## Fe3Ge (Fm-3m), Cr substituting for Ge, 1 in 8
PBEsol results
remark: doubtful
density of electronic states g(E) within roughly 0.4 eV on either side of the Fermi level: 0.897 states/eV per atom
spin polarization near the Fermi level: 2.40 %
total spin moment per cell: 39.9 μB
maximum spin magnetic moment on a single atom: 2.628 μB

## strontium calcium oxide (Sr5CaO6) (C2/m)
rigid-ion Morse (force field) results
average volume per atom: 16.4 Å³/atom

## ordered Ta0.5Nb0.5W(110) surface (Fm-3m), film 6.8 angstroms in thickness
HSE06 results
density of electronic states g(E) within roughly 0.2 eV on either side of the Fermi level: 0.742 states/eV per atom

## copper cobalt oxide (CuCo2O4) (Fd-3m), neutral F in an interstitial position (F(i)), 28-atom host supercell, chemical potentials taken from the elemental phases
PBEsol results
defect formation energy: 0.40 eV

## zinc carbide (ZnC) (P-3m1), neutral vacancy on the C sublattice (V(C)), 36-atom supercell, C-rich conditions
r²SCAN+D3(BJ) results
remark: doubtful
defect formation energy: 6.62 eV

## BiSeI (P21/m)
HSE12 results
calculated smallest direct gap: 2.415 eV
hole eff. mass (directional harmonic avg.): 1.375 m_e
experiment: BiSeI (Pnma): smallest direct gap 1.39 eV (film, room-temperature photoluminescence peak)

## Nb4Mo3Rh (Pmmm), Sc substituting for Nb (next to 4 Mo and 4 Rh), 1 in 16
r2SCAN results
density of electronic states g(E) within roughly 0.4 eV on either side of the Fermi level: 0.631 states/eV per atom

## RhCo4 intermetallic (I4/mmm), (101)-oriented surface, film 10.1 angstroms in thickness
r2SCAN results
density of electronic states g(E) within roughly 0.2 eV on either side of the Fermi level: 0.881 states/eV per atom
spin polarization near the Fermi level: -64.43 %
maximum spin magnetic moment on a single atom: 2.111 μB

## SnGeSi10 (P3m1), neutral vacancy on the Ge sublattice (V(Ge)), 48 atoms per supercell
BLYP results
calculated energy of the lowest unoccupied state relative to the highest occupied state: 0.000 eV

## FePd5Au2 intermetallic (I4/mmm)
PBEsol results
density of electronic states g(E) within roughly 0.4 eV on either side of the Fermi level: 1.059 states/eV per atom
maximum spin magnetic moment on a single atom: 3.371 μB

## CaZnIn5 intermetallic (P4/mmm), Na-on-Ca substitution (Na(Ca)), 1 of 4 replaced
rev-vdW-DF2 results
density of electronic states g(E) within roughly 0.4 eV on either side of the Fermi level: 0.437 states/eV per atom

## niobium germanide (Nb5Ge) (Cmmm), neutral vacancy on the Nb sublattice (V(Nb)) (site 2 of 3), 24-atom supercell, Ge-rich conditions
SevenNet-0 (machine-learned potential) results
remark: doubtful: it relaxed to a cell whose proportions differ from the given one's by over 8%
defect formation energy: 1.59 eV

## LaIrAl2 (R3m), (11-20) surface, 10.9 Å film
vdW-DF3-opt2 results
density of electronic states g(E) within roughly 0.2 eV on either side of the Fermi level: 0.570 states/eV per atom

## W3S4Te2 (Cm)
HSE12 results
calculated widest band gap in the vicinity of the Fermi level: 1.457 eV
calculated energy of the lowest unoccupied state relative to the highest occupied state: 1.457 eV

## ordered Ga0.6Al0.4Sb(100) surface (C2), film 9.7 angstroms in thickness
rev-vdW-DF2 results
ionization energy: 4.95 eV

## PtCuZn3 (C2/c)
PET-OMat-S (machine-learned potential) results
average volume per atom: 14.0 Å³/atom

## manganese vanadium boride (MnV5B8) (C2)
HSE06 results
remark: doubtful
formation energy referenced to the Immm phases of Mn3B4 and V3B4: 2.039 meV atom⁻¹

## indium gallium aluminum arsenide (In2GaAl2As5) (C2/m)
HSE06 results
density of electronic states g(E) within roughly 0.4 eV on either side of the Fermi level: 0.376 states/eV per atom

## lead tin magnesium telluride (Pb2SnMgTe4) (P-1)
PET-OMAD-S (machine-learned potential) results
average volume per atom: 30.9 Å³/atom

## Ag4Au5Cu intermetallic (P2/m)
r²SCAN+SOC results
density of electronic states g(E) within roughly 0.4 eV on either side of the Fermi level: 0.259 states/eV per atom

## cesium manganese chloride (Cs2MnCl6) (Fm-3m), (110)-oriented surface, film 7.2 angstroms in thickness
WC results
net spin moment: 0.33 μB/atom

## Pd2In intermetallic (Pnma), (010)-oriented surface, film 10.4 angstroms in thickness
PBEsol results
density of electronic states g(E) within roughly 0.2 eV on either side of the Fermi level: 0.421 states/eV per atom

## PtAg4Cu3 (Pmmm)
AM05 results
remark: doubtful: it includes the strain energy of another functional's geometry
formation energy from the elements: 0.07 eV atom⁻¹

## strontium calcium germanide (SrCaGe) (P4/nmm), (100)-oriented surface, film 22.0 angstroms in thickness
HISS results
calculated band gap: 0.64 eV